First-principles data

Formula; Symmetry; Functional; Mean atomic volume [Å³/atom]; expt.
CuC₁₀N₂H₆I₄Br₂; #2; r2SCAN+rVV10; 17.5; volume 18.18 Å³/atom (293 K, diffraction)
C₁₄H₁₂N₂O₃S; #2; r2SCAN+rVV10; 9.4; -
CePrN₂; #166; r2SCAN; 16.9; -
CaBi4Cu3O12; Im-3; r2SCAN+U; 13.2; -